First-principles data

## sphalerite (ZnS)
r2SCAN+D4 results
remark: without LO-TO splitting
highest zone-center phonon: 279 cm-1
experimental value: highest zone-centre phonon = 277 cm⁻¹ (Raman scattering at room temperature)

## K2MgZrS4 (space group P2/m)
DFT (PBEsol) results
remark: without LO-TO splitting
highest zone-center phonon: 320 cm-1

## Si4GeSn3 (space group Pmm2), at 1 GPa
HSE06 hybrid DFT results
remark: without LO-TO splitting
highest zone-center phonon: 451 cm-1

## AgNCO (space group P21/m), -1% biaxial strain in the (001) plane
rVV10 results
remark: without LO-TO splitting
highest zone-center phonon: 2162 cm-1
experimental value: unstrained AgNCO (P21/m): highest zone-centre phonon = 2152 cm⁻¹ (powder, FT-IR absorption)